1. AuPt₃La₂Si₄ in C2: DFT-PBE average DOS within approximately ±0.4 eV of the Fermi level 0.406 states/eV per atom
2. Mg₂SrN₂ in P3̄m1: WC computed band gap E_g 1.66 eV
3. wurtzite beryllium telluride, (112̄0)-oriented surface, 8.0-Å-thick slab: DFT-HSE06 computed minimum vertical band gap 3.216 eV [lab value: bulk BeTe (F-43m): smallest direct gap = 4.2 eV]
4. CdSe in Fm-3m: SCAN (remark: doubtful) average DOS within approximately ±0.4 eV of the Fermi level 0.111 states/eV per atom
5. Al₅NP₄ in Imm2, (100)-oriented surface, 7.5-Å-thick slab: DFT (LDA) (remark: doubtful: it includes the strain energy of another functional's geometry) surface energy σ 0.97 J/m^2
6. HgCdTe₂ in P3m1, (112̄0)-oriented surface, 11.5-Å-thick slab: DFT-HSE06 electron affinity (EA) 4.04 eV
7. Ca₃SiN in Pm3̄m: PET-OMat-S (machine-learned potential) longitudinal sound speed in the polycrystalline material 6.668 km s⁻¹, polycrystalline transverse sound velocity 4.044 km s⁻¹, Debye temperature from elastic wave velocities 473.4 K
8. CoAl in R-3m, (10-10) surface, 6.2 Å film: DFT-PBEsol average DOS within approximately ±0.2 eV of the Fermi level 0.991 states/eV per atom, electron spin polarization in an energy window around E_F -30.43 %, largest on-site spin moment 1.005 μB
9. Ca₆LiNaN₂ in P6̄m2: DFT-PBE average DOS within approximately ±0.4 eV of the Fermi level 0.546 states/eV per atom
10. Ga₅Mo₂ in P4/mbm, (100)-oriented surface, 13.7-Å-thick slab: DFT (LDA) work function φ 4.52 eV
11. K2Te in Fm-3m: HSE06@PBE computed widest DOS gap near the Fermi level E_F 2.895 eV, computed energy gap between occupied and unoccupied states 2.895 eV
12. Mo₂S₃Se in Pmn2₁, two-dimensional (2D) nanosheet, 2-layer-thick film: LDA (VWN) computed band gap E_g 1.00 eV [lab value: Mo2S3Se (alloy, P63/mmc): optical gap = 1.79 eV (1 layer, photoluminescence)]
13. WGeSi in I4mm, substitutional Al impurity at the Ge site (Al(Ge)), 1-in-9 replacement: DFT-PBE lattice constant a 3.282 angstrom, c-axis length 8.100 angstrom, average distance from the dopant site to its 10 nearest neighbors 2.689 angstrom, relative change in volume per atom -0.101 %
14. PdNi₃Ge₂Si₂ in Pm: RPBE volume 14.1 Å^3/atom
15. SnSi₄C₅ in P3m1, neutral vacancy on the C sublattice (V(C)) (site 2 of 5), 40-atom supercell, referenced to the pure elements: DFT (LDA) (remark: doubtful: it includes the strain energy of another functional's geometry) energy of formation 3.79 eV
16. Ni₂MgP in Pnma, (100)-oriented surface, 16.0-Å-thick slab: DFT-PBEsol computed band gap E_g 0.00 eV
17. Zn₂CdMg₇S₆Se₄ in P1: DFT-r2SCAN volume 23.5 Å^3/atom
18. Y3AlIn2N6 in P3m1: SevenNet-0 (machine-learned potential) polycrystalline shear modulus in the Voigt-Reuss-Hill approximation 35.94 GPa, Hill-averaged Young's modulus 97.68 GPa, elastic modulus C11 171.8 GPa, elastic modulus C12 92.82 GPa, elastic modulus C13 91.47 GPa, elastic modulus C33 146.3 GPa
19. TiSi₂O₆ in C2, substitutional P impurity at the O site (P(O)) (site 3 of 3), 1-in-24 replacement: BLYP computed widest DOS gap near the Fermi level E_F 1.372 eV, computed energy gap between occupied and unoccupied states 1.009 eV
20. NiPdSi₂ in Pmn2₁, (100)-oriented surface, 10.2-Å-thick slab: DFT-PBE work function φ 4.74 eV
21. TaVO₄ in Cmmm, (100)-oriented surface, 6.6-Å-thick slab: DFT-PBEsol work function φ 4.50 eV
22. Si₃Ge in P4̄m2: DFT-r2SCAN volume 20.7 Å^3/atom
23. tetragonal WSi2 in I4/mmm, (110) surface, 11.3 Å film: DFT (LDA) (remark: doubtful: it includes the strain energy of another functional's geometry) surface energy σ 2.73 J/m^2
24. delta-Pd2Al3 in P-3m1, neutral O interstitial, 30-atom cell: DFT-PBEsol average DOS within approximately ±0.4 eV of the Fermi level 0.235 states/eV per atom